Li$_2$SnSTe$_2$ (P3m1) by PBEsol => softest optical mode frequency at q = 0 (negative if unstable) 47.30 1/cm
BaPdCuGa (R3m) by r2SCAN => mean density of states in a window of roughly ±0.2 eV centred on E$_F$ 0.609 states/eV per atom, modulus of rigidity (Hill average) 20.43 GPa, aggregate Young's modulus Y (VRH) 54.76 GPa, second-order elastic constant C$_{11}$ 112.8 GPa, second-order elastic constant C$_{12}$ 52.01 GPa, second-order elastic constant C$_{13}$ 27.19 GPa
LaSi$_2$ (lanthanum disilicide) (I4$_1$/amd), on the lattice of YSi2 by PBEsol => mean density of states in a window of roughly ±0.2 eV centred on E$_F$ 0.442 states/eV per atom
PbCuF$_4$ (C2/m) by r2SCAN => directional harmonic mean hole mass ⟨1/m$_h$*⟩⁻¹ 1.728 m_e, modulus of rigidity (Hill average) 21.27 GPa, aggregate Young's modulus Y (VRH) 56.04 GPa, maximum site-projected spin moment 0.740 Bohr magnetons, polycrystalline Poisson's ratio ν (Hill average) 0.318, polycrystalline P-wave velocity 3.549 km/s
InYO$_2$ (Cccm) by MACE-MPA-0 (machine-learned potential) (remark: without LO-TO splitting) => maximum zone-center phonon frequency (no LO-TO splitting) 493 1/cm
HfSn$_3$O$_8$ (P2) by PBEsol => mean atomic volume 12.0 Å³/atom
K2CeF6 (P-62m) by PET-OMat-S (machine-learned potential) => second-order elastic constant C$_{44}$ 16.16 GPa, polycrystalline Poisson's ratio ν (Hill average) 0.291, polycrystalline P-wave velocity 4.283 km/s, transverse sound velocity v$_t$ of the polycrystalline aggregate 2.325 km/s, Debye temperature from elastic constants 307.1 K
Fr$_2$ZnCdAs$_2$ (P-6m2), +0.5% biaxial strain in the (0001) plane by SG4 => computed energy band gap 0.00 eV
H$_2$InCl$_5$ (P1), on the lattice of H2GaCl5 by RS-DDH => computed energy band gap 6.85 eV
La$_3$Pd$_4$Zn$_4$ (Immm) by PBEsol => bulk elastic modulus 91 GPa
RaMgBiH (P3m1) by r2SCAN => mean atomic volume 28.5 Å³/atom
Fe$_5$CoGa$_2$ (Pbam) by LDA (VWN) => net magnetization 1.63 μB per atom
NbCr$_3$Al$_2$C$_2$ (P3m1) by LDA => computed energy band gap 0.00 eV
In$_6$WO$_{12}$ (R-3) by HSE06 => length of lattice vector a 9.517 Å, unit-cell parameter c 8.950 Å, crystallographic density D$_x$ 7.556 g/cm³, average nearest-neighbor distance 2.017 Å, shortest In–neighbor distance in the first coordination shell 2.072 Å, maximum first-shell In–neighbour separation r$_{max}$ 2.292 Å [measured: a = 9.472, c = 8.939 Å (diffraction)]
tetragonal bismuth oxybromide (P4/nmm), -4.5% biaxial strain in the (001) plane by r2SCAN+D3(BJ) => directional harmonic mean hole mass ⟨1/m$_h$*⟩⁻¹ 1.109 m_e, median of the optical transition energies 6.228 eV, total energy per atom referenced to zero strain 44.22 meV atom⁻¹, average in-plane stress (tensile positive) -7.692 GPa
WMoO$_6$ (R3m) by HSE06 => mean atomic volume 14.0 Å³/atom
LiHfRhSn (F-43m) by LDA => softest optical mode frequency at q = 0 (negative if unstable) 158.5 1/cm
C$_{13}$H$_6$Se$_{12}$ (P-1) by HSE06+D3(BJ) => computed energy band gap 1.15 eV
TiS$_3$ (titanium trisulfide) (P2$_1$/m), +3.6% shear strain between [100] and [010] by r2SCAN+D3(BJ) => total energy per atom referenced to zero strain 2.648 meV atom⁻¹, shearing stress 1.288 GPa
Mn$_3$Ga$_5$ (Pmmm) by SevenNet-l3i5 (machine-learned potential) => softest optical mode frequency at q = 0 (negative if unstable) 75.55 1/cm
Cu$_5$Zn$_2$Ga (I4/mmm), +2.4% uniaxial strain along [110] by PBEsol => mean atomic volume 12.2 Å³/atom
PbHg3S4 (P-43m) by PBEsol => bulk elastic modulus 53 GPa
V$_3$Mn$_2$ReCo$_3$Pt$_3$ (P-1), +0.75% biaxial strain in the (100) plane by PBEsol (remark: doubtful) => length of lattice vector a 5.151 Å, unit-cell edge length b 5.264 Å, unit-cell parameter c 6.420 Å, crystallographic density D$_x$ 13.30 g/cm³, average nearest-neighbor distance 2.567 Å, shortest Co–neighbor distance in the first coordination shell 2.556 Å
WNi4Al3 (I4/mmm) by r2SCAN => crystallographic density D$_x$ 8.419 g/cm³, average nearest-neighbor distance 2.508 Å, length of lattice vector a 4.183 Å, unit-cell parameter c 11.26 Å, ⟨d$_{NN}$⟩ (Ni site, 8-fold coordination) 2.521 Å